DFT-HSE06 predicts that NbTa2Fe3 [P4/mmm] has an average volume per atom of 15.2 A^3/atom.
DFT-PBEsol gives MnCu$_2$Sb [Fm$\bar{3}$m, no. 225] an average volume per atom of 14.8 A^3/atom.
DFT-r2SCAN gives Y$_3$AlO$_6$ [R3, no. 146] (at 6 GPa) an average volume per atom of 12.1 A^3/atom.
r²SCAN50 predicts that InAl$_5$As$_3$P$_3$ [P3m1, no. 156] (at 1.5 GPa) has an average volume per atom of 21.5 A^3/atom.
DFT-r2SCAN predicts that Ga4Al3N3As4 [Imm2] (+2% biaxial strain in the (010) plane) has an average volume per atom of 17.4 A^3/atom.
rVV10 gives C$_6$H$_4$F$_4$I$_2$N$_2$ [P$\bar{1}$, no. 2] an average volume per atom of 14.3 A^3/atom. When it is measured, the volume is 15.10 Å³/atom (180 K, diffraction).
rev-vdW-DF2 predicts that AlAsSiS [P3m1, no. 156] (+0.5% biaxial strain in the (0001) plane) has an average volume per atom of 22.8 A^3/atom.
GFN1-xTB (tight binding) gives Pb4HgTe5 [I4/mmm] (+2% biaxial strain in the (001) plane) an average volume per atom of 30.9 A^3/atom.
rVV10 predicts that 1T-titanium ditelluride [P$\bar{3}$m1, no. 164] has an average volume per atom of 28.0 A^3/atom. Experiment gives it a volume of 26.76 Å³/atom (diffraction).
MACE-MPA-0 (machine-learned potential) predicts that Ba4O3 [R-3m] (at 2 GPa) has an average volume per atom of 26.0 A^3/atom.
DFT-PBEsol predicts that GeNiSi [Pnma, no. 62] has an average volume per atom of 14.0 A^3/atom.
DFT-PBEsol predicts that Ti$_4$MoGeSi$_2$ [Imm2, no. 44] (+2.4% biaxial strain in the (001) plane) has an average volume per atom of 15.0 A^3/atom.
PET-OMAD-S (machine-learned potential) gives TeSeO$_4$ [Ima2, no. 46] (-4.5% biaxial strain in the (100) plane) an average volume per atom of 14.2 A^3/atom. As measured, unstrained TeSeO4 (P1) has a volume of 15.14 Å³/atom (diffraction).
PET-MAD-S 1.6 (machine-learned potential) predicts that Ba2AgAuIn [Imm2] (+1.2% uniaxial strain along [010]) has an average volume per atom of 31.3 A^3/atom.
DFT-PBEsol gives TaVIr2 [P4/mmm] (P4/mmm order with 100% unlike pairs) an average volume per atom of 14.6 A^3/atom.
DFT-PBEsol gives SrMg$_4$Ag$_5$ [P4/mmm, no. 123] an average volume per atom of 19.6 A^3/atom.
DFT-PBEsol predicts that Sc$_3$Hf$_2$ZrRu$_3$Ir$_3$ [Imm2, no. 44] has an average volume per atom of 16.4 A^3/atom.
r²SCAN+D3(BJ) predicts that AuSe2Br6 [P-1] (at 4 GPa) has an average volume per atom of 26.1 A^3/atom.
rev-vdW-DF2 gives indium monoselenide [Pnnm, no. 58] an average volume per atom of 26.4 A^3/atom.
DFT-r2SCAN gives Cd3ZnS3Te [P3m1] (+1% uniaxial strain along [11-20]) an average volume per atom of 26.2 A^3/atom.
DFT-r2SCAN gives H$_4$MnSb$_3$NS$_6$ [R3, no. 146] an average volume per atom of 19.9 A^3/atom.
DFT (LDA) predicts that Pb$_2$SnSiP$_4$ [I$\bar{4}$, no. 82] (remark: doubtful: it relaxed to a cell whose proportions differ from the given one's by over 8%) has an average volume per atom of 23.4 A^3/atom.
vdW-DF-cx predicts that Bi$_2$YS$_4$Cl [C2/m, no. 12] has an average volume per atom of 24.0 A^3/atom.
DFT-PBEsol predicts that FeCo$_3$Ni$_3$ [P6$_3$/m, no. 176] has an average volume per atom of 10.5 A^3/atom.